crystal, space group, system, functional, result, experiment
NaMg2AlTe4, "I-42m, No. 121", -, DFT (PBEsol), "lowest optical phonon frequency at Γ (imaginary shown as negative) 39.43 1/cm; orientationally averaged electronic relative permittivity ε_r,∞ 5.676; average lattice thermal conductivity at 300 K 1.680 W/(m·K); phonon thermal conductivity κ_ph in the plane normal to c at 300 K 1.730 W/(m·K); lattice contribution to the c-axis thermal conductivity at 300 K 1.579 W/(m·K); direction-averaged lattice contribution to the thermal conductivity at 300 K with every element isotopically pure 1.697 W/(m·K)", -
AlInTe2, I222, -, HISS, mean atomic volume 30.8 Å3/atom, -
3R-tantalum(IV) selenide, -, +3% shear strain between [1-100] and [11-20], r²SCAN+D3(BJ), density of states within about 0.2 eV of the Fermi energy 0.758 states/eV per atom; average Fermi velocity 2.753 10⁵ m/s; energy difference ΔE with respect to the unstrained lattice 3.663 meV per atom; shearing stress 1.743 GPa, -
In6AlP7, "R3m, No. 160", -, PET-OMat-S (machine-learned potential), formation energy from the elements -0.27 eV per atom, -
ordered NbS0.75Se1.25, "P3m1, No. 156", +1.2% uniaxial strain along [1-100], DFT-LDA, density of states within about 0.4 eV of the Fermi energy 0.744 states/eV per atom, -
SnPt3S4Se2Te2, "Cm, No. 8", -, HSE06+D3(BJ), calculated electronic band gap 0.47 eV, -
BaCuZnIn, "R3m, No. 160", -, DFT (PBEsol), lowest optical phonon frequency at Γ (imaginary shown as negative) 52.20 1/cm, -
WZr3Se4Te4, "P3m1, No. 156", -, r²SCAN+rVV10, calculated electronic band gap 0.00 eV, -
ordered In0.25Al0.75Sb, "Pmm2, No. 25", -0.8% uniaxial strain along [100], DFT (PBEsol), energy difference ΔE with respect to the unstrained lattice 0.443 meV per atom; stress along the uniaxial loading direction (positive for tension) -0.586 GPa, -
Be6S5O, P31m, +0.8% biaxial strain in the (0001) plane, DFT (PBEsol), static dielectric constant κ 8.0, -
Y2AgO2, "Fmmm, No. 69", -, r2SCAN meta-GGA, density of states within about 0.4 eV of the Fermi energy 0.182 states/eV per atom, -
TiCu2Al, "Fm-3m, No. 225", -, r2SCAN meta-GGA, unit cell dimension a 5.980 Å; ρ_calc 6.271 g/cc; mean nearest-neighbor separation 2.590 Å; min. Cu–1NN distance 2.590 Å; maximum first-shell bond length around copper 2.590 Å, a = 6.024 Å (diffraction)